First-principles data

According to AM05, Al4Ni3Pt (R3, rhombohedral) (uniaxial ε_[0001] = +1%, ε_⊥ = 0) has a computed VBM–CBM gap of 0.00 eV.
At the DFT (PBEsol) level, epsilon-tantalum nitride (P-62m, hexagonal) ((0001) plane strained biaxially by -1.5%) shows a computed VBM–CBM gap of 0.00 eV. As measured, unstrained TaN (ε, hexagonal, P-62m) has a band gap of 0 eV (a metal, no gap).
At the r2SCAN meta-GGA level, Ti2NbMoC4 (P2/m) shows a computed VBM–CBM gap of 0.00 eV.
According to HSEsol, chalcopyrite copper gallium diselenide has a computed VBM–CBM gap of 1.26 eV. Experimentally, it has a band gap of 1.67 eV (chalcopyrite, direct).
According to DFT (PBEsol), WTiO4 (Cmmm) (+4.5% shear strain between [010] and [100]) has a computed VBM–CBM gap of 0.00 eV.
According to HSE06 hybrid DFT, zinc blende gallium arsenide (F-43m, cubic) ((001) plane strained biaxially by -1.5%) has a computed VBM–CBM gap of 1.12 eV. Experimentally, unstrained GaAs (ZnS type, F-43m) has a band gap of 1.35 eV (298 K).
At the r2SCAN meta-GGA level, GeIn (F-43m, cubic) shows a computed VBM–CBM gap of 0.00 eV.
According to DFT (PBEsol), S2SeSn3 (Immm, orthorhombic) (-3% biaxial strain in (100), no Poisson relaxation) has a computed VBM–CBM gap of 0.00 eV.
At the AM05 level, CdZn5O6 (Cm) (+2.4% biaxial strain in the (100) plane) shows a computed VBM–CBM gap of 0.38 eV.
According to rSCAN, MoS8VW2 (Pmm2, orthorhombic) has a computed VBM–CBM gap of 0.00 eV.
According to DFT (PBEsol), Al2BiLuO6 (R3, rhombohedral) ((0001) plane strained biaxially by +1.2%) has a computed VBM–CBM gap of 2.68 eV.
At the DFT-LDA level, AlN3Y2 (Immm, orthorhombic) shows a computed VBM–CBM gap of 0.46 eV.
At the DFT (PBE) level, PtRhW6 (P4/mmm, tetragonal) shows a computed VBM–CBM gap of 0.00 eV.
According to DFT (PBE), Co8Mo2NbTa (P3m1, trigonal) (uniaxial strain ∥ [1-100]: +2%) has a computed VBM–CBM gap of 0.00 eV.
At the DFT (PBEsol) level, potassium niobate (R-3, rhombohedral) shows a computed VBM–CBM gap of 3.95 eV.
According to optB88-vdW, rock salt hafnium nitride (Fm-3m, cubic) ((001) plane strained biaxially by +1.2%) has a computed VBM–CBM gap of 0.00 eV. Experiment gives unstrained HfN (Fm-3m) a band gap of 0 eV (a metal, no gap).
According to HSE06+D3(BJ), CsF3Hg (Pm-3m, cubic) (same cell size and shape as CsPbF3) has a computed VBM–CBM gap of 2.34 eV.
At the HSEsol level, 2H-aluminum nitride ((10-10) plane strained biaxially by -2.4%) shows a computed VBM–CBM gap of 5.50 eV. As measured, unstrained AlN (2H, P63mc) has a band gap of 6.2 eV (300 K).
At the DFT (PBE) level, Ag3Cu3Sn2 (Amm2, orthorhombic) ((010) plane strained biaxially by +1%) shows a computed VBM–CBM gap of 0.00 eV.
At the HSE06 hybrid DFT level, Pb2GeSiO8 (Cmm2) (+1.5% biaxial strain in the (010) plane) shows a computed VBM–CBM gap of 0.94 eV.
At the PW91 level, Ge3Si2Sn3 (P3m1, trigonal) shows a computed VBM–CBM gap of 0.00 eV.
According to GW (G0W0 from PBE), anatase HfO2 (I41/amd) has a computed VBM–CBM gap of 6.35 eV. In the lab, HfO2 (monoclinic, P21/c) shows a band gap of 5.7 eV.
According to DFT-LDA, Ge3O8Zr (Cmmm, orthorhombic) has a computed VBM–CBM gap of 2.09 eV.
At the DFT (PBEsol) level, Al2CoNi (Cmmm, orthorhombic) ((001) plane strained biaxially by +1%) shows a computed VBM–CBM gap of 0.00 eV.
According to DFT (PBEsol), an atomically thin sheet of Mo4S6SeTe (biaxial in-plane strain ε = -1.5%) has a computed VBM–CBM gap of 1.57 eV.
According to DFT-LDA, BiIn4Sb3 (Pmm2, orthorhombic) has a computed VBM–CBM gap of 0.00 eV.
According to DFT (PBE), AsBiCd2S6 (P312, trigonal) has a computed VBM–CBM gap of 0.24 eV.
According to DFT (PBEsol), an atomically thin sheet of GeHgS2 (same cell size and shape as HgGeSe2) has a computed VBM–CBM gap of 0.50 eV.
According to DFT-LDA, SnHgSe2 (P4/mmm) (at 1.5 GPa) has a computed VBM–CBM gap of 0.00 eV.
According to DFT (PBEsol), C2Ge2Si3Ta (P3m1, trigonal) (pressurized to 4 GPa) has a computed VBM–CBM gap of 0.00 eV.
According to HSE06@PBE, gallium phosphate (I-4, tetragonal) has a computed VBM–CBM gap of 6.52 eV. When GaPO4 (P3121) is measured, the band gap is 7.1 eV.
At the rev-vdW-DF2 level, copper(II) bromide (P-3m1, trigonal) shows a computed VBM–CBM gap of 0.00 eV.